Computed values

Within DFT-r2SCAN, the (010) surface of Ag3Cu3P2S8 (P1) (ending in S over Cu2S, from the bulk band edges) is found to have a conduction band minimum below the vacuum level of 3.99 eV.

the AuCu3-type ScPd3(111) surface (terminated by ScPd3 over ScPd3) was studied in DFT-r2SCAN, where its tensile surface stress τ averaged over in-plane directions equals 1.2 N/m.

Within DFT-HSE06, the (11-20) surface of Ba6Ni5O15 (R32) (ending in 3 Ba over 3 O, from the bulk band edges) is found to have a conduction band minimum below the vacuum level of 1.77 eV.

Within r²SCAN with HSE06 band edges, the point defect Al_Be in tetragonal Be2SnGeAs4 (I-4, #82) (2c site (0, 0.5, 0.25), most favorable growth conditions for this defect) is found to have a formation energy E_f of the defect with charge +1 for a Fermi level at the top of the valence band of -0.23 eV and a formation energy E_f of the defect with charge 0 for a Fermi level at the top of the valence band of 1.05 eV.

F on S's site in RhSF (P3m1) was studied in DFT-HSE06 (remark: further charges may be stable), where its E(+1/-1) - E_VBM equals 1.11 eV and its E_CBM - E(+1/-1) equals 0.93 eV.

the orthorhombic ScTaO4(010) surface (Pnc2, #30) (terminated by O over O and ScTa, from the bulk band edges) was studied in DFT-r2SCAN, where its VBM depth below vacuum equals 8.15 eV.

Within DFT-HSE06, the trigonal CaIr2P2(10-10) surface (P3_221, #154) (terminated by P over Ca, from the bulk band edges) is found to have a VBM depth below vacuum of 3.96 eV.

A single arsenic impurity atom in rocksalt HfN (Fm-3m, #225) was studied in DFT-r2SCAN (remark: it replaces N; with a chemical potential of -3.23 eV for the replaced atom), where its solution energy referenced to the solute's elemental chemical potential equals 2.02 eV.

Experiment gives BiCuP2Se6 (P-31c) a volume of 24.57 Å³/atom (293 K, diffraction). trigonal BiCuP2Se6 (P-31c, #163) was studied in r²SCAN+rVV10, where its volume per atom equals 24.6 Å³ per atom.

Within DFT-HSE06, monoclinic Cu2TiS3 (P2_1/m, #11) is found to have a theoretical band gap of the monolayer of 1.26 eV.

the orthorhombic Rb2PuCl5(010) surface (Pnma, #62) (terminated by Rb over Cl, from the bulk band edges) was studied in r²SCAN+rVV10, where its conduction band minimum below the vacuum level equals 3.49 eV.

Within DFT-HSE06, a random solid solution of CuSc0.9Ga0.1O2 (R-3m, #166) is found to have a theoretical fundamental gap including spin–orbit effects of 3.59 eV, a theoretical direct band gap of 3.68 eV and a theoretical bowing parameter b of the energy gap of 0.27 eV.